Q: What does r2SCAN+rVV10 give for the manganese palladium telluride MnPdTe₄ [C2/m]?
A: The volume is 25 Å³ per atom.

Q: What does DFT-r2SCAN give for the manganese cobalt germanide MnCo₅Ge₂ [I4/mmm]?
A: The volume is 12 Å³ per atom.

Q: What does DFT-r2SCAN give for the copper palladium sulfide CuPdS₂ [P4₂/mmc]?
A: The net magnetization is 0.0 μB per atom.

Q: What does DFT-r2SCAN give for the (001) face of W-Cr compound WCr₂ [I4/mmm]?
A: The E_vac − EF is 3.9 eV.

Q: What does r2SCAN0 give for the silver bismuth ruthenium fluoride Ag₈Bi₇RuF₃₂ [I4/mmm]?
A: The formation energy is -2.1 eV atom⁻¹.

Q: What does DFT-r2SCAN give for the scandium platinum germanide ScPtGe [Pnma]?
A: The formation energy is -1.1 eV atom⁻¹.

Q: What does DFT-r2SCAN give for the (102) face of Ta₄GeB [P4/mcc] (remark: on (102), with the saddle 0.89 eV below the gas)?
A: The r2SCAN activation energy for H₂O dissociation from the gas phase is 0.00 eV.

Task: estimate the HSE06+D3 result for stannite CuZn₂GaSe₄.
Answer: formation energy -0.7 eV atom⁻¹

Q: What does r2SCAN+rVV10 give for the cobalt niobium telluride CoNb₄Te₄ [Pbam]?
A: The elongation of the Wulff polyhedron is 7.4, the flatness of the equilibrium crystal shape is 1.07, the area fraction of the dominant facet family in the Wulff shape is 54 %, the mean specific surface energy of the Wulff polyhedron is 0.24 J/m2, the energy of formation for a particle 5 nanometres in size is -0.410 eV atom⁻¹ and the sphericity Ψ of the equilibrium particle shape is 0.63.

Task: estimate the DFT-PBEsol result for the (113) face of Y-Zr-Ru compound YZrRu₂ [P4/mmm].
Answer: surface energy γ 2.2 J/m2

Q: What does r2SCAN+rVV10 give for BeSiSb₂ [P4̄m2]?
A: The net magnetization is 0.0 μB per atom.

Q: What does r2SCAN+rVV10 give for the copper tantalum telluride CuTa₂Te₄ [Pm]?
A: The formation energy is -0.3 eV atom⁻¹.

Task: estimate the DFT-r2SCAN result for CuInTeS [I2₁2₁2₁].
Answer: net magnetization 0.0 μB per atom

Task: estimate the r2SCAN+rVV10 result for the Ba-Ca-Zn compound BaCaZn [Cmcm].
Answer: net magnetization 0.0 μB per atom

Task: estimate the DFT-r2SCAN result for full-Heusler Sr₂AuBi.
Answer: calculated electronic band gap 0.7 eV

Task: estimate the r2SCAN+rVV10 result for Mg₅Te₄S [I4̄m2].
Answer: modulus of rigidity (G) 14 GPa and tensile modulus 38 GPa

Q: What does DFT-r2SCAN give for the Ni-Sn compound Ni₂Sn [P6₃/mmc]?
A: The volume is 14 Å³ per atom.

Task: estimate the DFT-r2SCAN result for melilite-type Nd₂Be₂SiO₇.
Answer: volume 11 Å³ per atom
When it is measured, the volume is 11.31 Å³/atom (diffraction).

Q: What does DFT-r2SCAN give for platinum dissolved at low concentration in magnesium hafnium nitride MgHf₅N₆ [C2/m]?
A: The ΔH_sol(Pt) is 2.83 eV, the Pt dissolution enthalpy under solute-saturated conditions is 3.67 eV and the misfit volume of Pt is 7.9 Å3.

Task: estimate the r2SCANh result for PbHf₇(CN₂)₁₆ [C2].
Answer: net magnetization 0.0 μB per atom

Q: What does DFT-r2SCAN give for the Tb-Cu-Al compound TbCu₄Al₈ [I4/mmm]?
A: The RMS Fermi velocity vF,rms is 6.80 10⁵ m/s.

Q: What does DFT (LDA) give for the barium germanide Ba₃Ge₅ [Cmcm] (compare: mixture)?
A: The calculated LDA band gap is 0.00 eV.

Q: What does DFT-r2SCAN give for the bismuth tantalum niobium oxide Bi₁₆TaNb₁₅O₆₄ [P1]?
A: The ρ_calc is 7.38 g/cc, the energy relative to competing phases is 23 meV per atom and the cohesive energy is 5.65 eV atom⁻¹.

Task: estimate the DFT-r2SCAN result for rock-salt barium oxide.
Answer: ρ_calc 5.97 g/cc, energy relative to competing phases -514 meV per atom and cohesive energy 5.19 eV atom⁻¹
In experiments on BaO (Fm-3m), the density is 6.09 g/cm³ (halite, calculated from molar volume) and the cohesive energy is 5.12 eV per atom (atomization enthalpy at 298 K, from measured heats, thermochemical cycle).

Q: What does rev-vdW-DF2 give for the (20-1) surface of 1T'-TaTe2 [C2/m]?
A: The E_vac − EF is 5.0 eV.

Q: What does r2SCAN+rVV10 give for the samarium silver telluride SmAg₃Te₃ [R3̄]?
A: The formation energy is -0.7 eV atom⁻¹.

Task: estimate the DFT-r2SCAN result for the (110) face of CaNiGe₂O₆ [C2/c].
Answer: surface energy γ 0.9 J/m2

Q: What does DFT-HSE06 give for GdH2Cl [R-3m]?
A: The calculated electronic band gap is 2.5 eV.

Q: What does the study of a defect in DD-RSH-CAM (with r2SCAN's lattice and size correction) give for interstitial Be in zinc-blende GaAs [F-43m]?
A: The DD-RSH-CAM donor transition level below the conduction band minimum is 0.14 eV and the DD-RSH-CAM energy separation between the deepest defect level and the nearer of the VBM and CBM is 0.39 eV.

Task: estimate the DFT-r2SCAN result for the (011) face of sodium lithium tungsten oxide Na₃LiWO₅ [P1̄].
Answer: surface energy γ 0.6 J/m2

Task: estimate the DFT-r2SCAN result for the (113̄) face of monoclinic lanthanum nickel manganite.
Answer: surface energy γ 1.4 J/m2

Q: What does HSEsol give for Cs₁₂Pb₁₁CuBr₂₄Cl₁₂ [P1̄] (remark: the magnetic order is undecided)?
A: The highest magnetic moment on any atom is 0.61 μ_B and the magnetization is 0.01 T.